Benchmark for orthorhombic HoNiO3

### Volume
| source | value | notes |
|---|---|---|
| r2SCAN+U | 10.47 Å³/atom | calculated |
| DFT (r2SCAN) | 10.36 Å³/atom | calculated |
| DFT-PBE | 10.67 Å³/atom | calculated |
| PBE+U | 10.86 Å³/atom | calculated |
| lab | 10.60 Å³/atom | diffraction |